Simulation summary

Zr2GaC (R3m), Ge substituting for Ga, 1 in 7 / PET-OMat-S (machine-learned potential) / energy of substitution: -0.48 eV
LaAu6 (C2/c), neutral La-on-Au antisite (site 2 of 3), 28-atom cell / r²SCAN / density of electronic states g(E) within roughly 0.4 eV on either side of the Fermi level: 0.364 states/eV per atom
BaPt₄Al₆ (P-6m2), neutral aluminum antisite on the platinum site (Al_Pt) (9-fold site), 33-atom host supercell / HSE / density of electronic states g(E) within roughly 0.4 eV on either side of the Fermi level: 0.273 states/eV per atom
TaWCo₄(10-10) surface (P-3m1), 4.0 Å thick film / PBEsol+SOC / calculated band gap: 0.00 eV
Hf2TaIr (P4/mmm) / HSE / calculated band gap: 0.00 eV
LaScZn₂ (P4/mmm), neutral zinc self-interstitial (Znᵢ), 32-atom host supercell / GGA-PBEsol / density of electronic states g(E) within roughly 0.4 eV on either side of the Fermi level: 0.808 states/eV per atom
RaZnPF (P4/nmm) / HISS+SOC / calculated maximum bandgap in the neighbourhood of the Fermi energy: 1.304 eV / calculated E_gap (HOMO-LUMO): 1.304 eV / modulus of rigidity (Hill average): 33.46 GPa / E_Hill: 84.30 GPa / stiffness matrix element C11: 111.1 GPa / stiffness matrix element C12: 29.48 GPa
GaAl₄Sb₅ (I-4m2) / PET-MAD-S 1.6 (machine-learned potential) / stiffness matrix element C44: 35.05 GPa / VRH Poisson's ratio: 0.276 / Vickers hardness HV from an empirical formula: 4.010 GPa / vL (polycrystal): 4.401 km/s / transverse elastic wave velocity in the polycrystal: 2.446 km/s / Debye temperature from elastic wave velocities: 262.7 K
Fe₃Pt₄Ni₂(1 0 0) surface (C2/m), 3.9 Å thick film / r²SCAN (remark: doubtful: the result may have an error that comes from the set-up or the analysis) / maximum local spin moment: 3.373 μB
ScVP₂O₈ (C2/m) / PBEsol0 / calculated E_gap (HOMO-LUMO): 4.040 eV / maximum local spin moment: 1.633 μB
BaMg₄Pd (Pmma), neutral barium vacancy defect (Vac_Ba), relative to the pure elements, supercell of 24 atoms / HSE (remark: doubtful: it includes the strain energy of another functional's geometry) / E_f: 2.09 eV
hexagonal ZrO (P-62m), Re substituting for Zr (3-fold site), 1 in 18 / rMS-RPBEl / density of electronic states g(E) within roughly 0.4 eV on either side of the Fermi level: 0.246 states/eV per atom
Ba5In2Sn (Fmmm), Si substituting for Sn, 1 in 4 / PET-OMat-S (machine-learned potential) / energy of substitution: 1.13 eV
MoN (P6₃/mmc), substitutional strontium on the molybdenum site (Sr_Mo) (site 1 of 2), 1 in every 16 substituted / PET-MAD-S 1.6 (machine-learned potential) / energy of substitution: 1.46 eV
YbPb3 (Pm-3m), (111) surface, 8.3 Å film / BLYP / work function Φ: 3.37 eV
LiNbO3-type TiNiO₃ / GGA-PBEsol (remark: not the ground state) / maximum local spin moment: 1.487 μB; vs lab value: TiNiO3 (R-3): ordered moment = 2.25 μB (for Ni)
MnP-type PdSi (Pnma), In substituting for Si, 1 in 16 / r²SCAN (remark: doubtful: the k-mesh, or the interpolation on it, may be too coarse) / cell length a: 5.635 Å / b: 3.448 Å / lattice constant c: 6.185 Å
Hf₄Ti₂PdSb (Pm) / GGA-PBEsol / bulk modulus K: 130 GPa
CsLiHgTe2 (I-4m2), Zn substituting for Li, 1 in 5 / r2SCAN+rVV10 / energy of substitution: 2.16 eV
RhSn₄(1 0 1) surface (P4/nbm), 8.5 Å thick film / HSE12 (remark: doubtful: it includes the strain energy of another functional's geometry) / surface formation energy: 0.70 J m-2
stannite Cu₂HgSiTe₄, substitutional tantalum on the mercury site (Ta_Hg), 1 in every 5 substituted / HSE (remark: doubtful: a missing or small moment may come from starting with too little spin, or none) / total spin magnetic moment of the cell: 1 μB / maximum local spin moment: 1.014 μB
Zr₂ZnIn(1 1 0) surface (P4/mmm), 8.6 Å thick film / HSE (remark: doubtful: it includes the strain energy of another functional's geometry) / surface formation energy: 1.50 J m-2
LaHfRh₂ (P4/mmm) / HSEsol / density of electronic states g(E) within roughly 0.2 eV on either side of the Fermi level: 0.714 states/eV per atom / Fermi-surface average of vF: 3.922 10⁵ m/s
NaCl-type GaN, substitutional boron on the gallium site (B_Ga), 1 in every 27 substituted / HSE / calculated maximum bandgap in the neighbourhood of the Fermi energy: 2.053 eV / calculated E_gap (HOMO-LUMO): 2.053 eV; vs lab value: undoped GaN (P63mc): band gap = 3.4 eV (bulk)
Ca₃Ag₂Zn(1 0 1) surface (P4/mmm), 13.8 Å thick film / DFT-LDA / work function Φ: 2.55 eV
B20 CoSi (P2₁3), substitutional iron on the silicon site (Fe_Si), 1 in every 16 substituted / r2SCAN+rVV10 (remark: doubtful: the moment doesn't fit the electron count, so bands are partly filled on this k-mesh) / total spin magnetic moment of the cell: 5.556 μB / maximum local spin moment: 3.153 μB
Zr₃TaTe₈ (R-3m), ultrathin sheet, 1-layer / r2SCAN+SOC (remark: doubtful) / work function Φ: 4.72 eV
Tl₂GeF₆(11-20) surface (P-3m1), 8.7 Å thick film / r²SCAN / ionisation energy: 8.08 eV
MgZnVO₄ (Imma) / r²SCAN / ΔHf: -2.44 eV atom⁻¹
Y₂Cu₄AlGe₃ (P-4m2) / GGA-PBEsol / density of electronic states g(E) within roughly 0.4 eV on either side of the Fermi level: 0.326 states/eV per atom
CuInGe2O6 (R3), Cd substituting for Cu, 1 in 4 / r²SCAN / density of electronic states g(E) within roughly 0.4 eV on either side of the Fermi level: 0.060 states/eV per atom
Ag₃Pd₅ (Imm2) / mBEEF / density of electronic states g(E) within roughly 0.4 eV on either side of the Fermi level: 0.835 states/eV per atom